{"compound": "CdGa2SnAs4", "space_group": "I-42m", "method": "r2SCAN-L", "volume [A^3/atom]": 26}
{"compound": "HfIr6Sn", "space_group": "Amm2", "method": "DFT (r2SCAN)", "volume [A^3/atom]": 15}
{"compound": "In3TiSn2O6", "space_group": "C2/m", "system": "C2/m order with 56% unlike pairs", "method": "DFT-PBEsol", "volume [A^3/atom]": 15}
{"compound": "CsCl-type thallous bromide", "space_group": "Pm-3m", "method": "DFT (LDA)", "volume [A^3/atom]": 28, "experiment": "volume = 31.52 Å³/atom (diffraction)"}
{"compound": "TiNbC", "space_group": "R3m", "method": "DFT (r2SCAN)", "volume [A^3/atom]": 14}
{"compound": "ScIn3AlN5", "space_group": "Imm2", "system": "biaxially strained by +2% in the (001) plane", "method": "hybrid DFT (HSE06)", "volume [A^3/atom]": 14}
{"compound": "AsOF", "space_group": "Cc", "method": "rVV10", "volume [A^3/atom]": 16}
{"compound": "Ti3NbAl8", "space_group": "Cm", "method": "DFT-PBEsol", "volume [A^3/atom]": 16}
{"compound": "Rb2K2AuBr2Cl", "space_group": "P2/m", "system": "biaxially strained by +1.2% in the (001) plane", "method": "hybrid DFT (HSE06)", "volume [A^3/atom]": 40}
{"compound": "Sn4SbAs2", "space_group": "P1", "method": "DFT-PBEsol", "volume [A^3/atom]": 29}
{"compound": "NaSrSb", "space_group": "P63/mmc", "method": "TPSSh", "volume [A^3/atom]": 32}
{"compound": "Pd3Se2", "space_group": "R32", "method": "rev-vdW-DF2", "volume [A^3/atom]": 19}
{"compound": "C12H4F4Cl2O2", "space_group": "P-1", "method": "optPBE-vdW", "volume [A^3/atom]": 13}
{"compound": "Hg2STe", "space_group": "R3m", "method": "Stillinger-Weber (force field)", "volume [A^3/atom]": 29}
{"compound": "LaAlTa2O8", "space_group": "I-4", "method": "SevenNet-l3i5 (machine-learned potential)", "volume [A^3/atom]": 12}
{"compound": "ZrV3Co4Ge4", "space_group": "Pm", "method": "DFT (r2SCAN)", "volume [A^3/atom]": 13}
{"compound": "CaBiSe2Br", "space_group": "C2/m", "system": "biaxially strained by +1.5% in the (001) plane", "method": "DFT (r2SCAN)", "volume [A^3/atom]": 31}
{"compound": "TiCoPtCu", "space_group": "Pmmm", "system": "at 6 GPa", "method": "DFT-PBEsol", "volume [A^3/atom]": 12}
{"compound": "NiGaSi2O6", "space_group": "R3", "system": "R3 order with 46% unlike pairs", "method": "MACE-MPA-0 (machine-learned potential)", "volume [A^3/atom]": 10}
{"compound": "TaNb2WC4", "space_group": "R3m", "method": "DFT (r2SCAN)", "volume [A^3/atom]": 11}
{"compound": "D019 Fe3Ga", "space_group": "P63/mmc", "system": "spins parallel", "method": "TM", "volume [A^3/atom]": 12, "experiment": "Fe3Ga (Pm-3m): volume = 12.45 Å³/atom (diffraction)"}
{"compound": "CsKInBi", "space_group": "R3m", "system": "at 0.5 GPa", "method": "LAK", "volume [A^3/atom]": 45}
{"compound": "Nb3Pd2", "space_group": "I4/mmm", "method": "DFT (r2SCAN)", "volume [A^3/atom]": 17}
{"compound": "Y9Al3SO2", "space_group": "P-3m1", "system": "+1.5% uniaxial strain along [0001]", "method": "PET-OMat-S (machine-learned potential)", "volume [A^3/atom]": 23}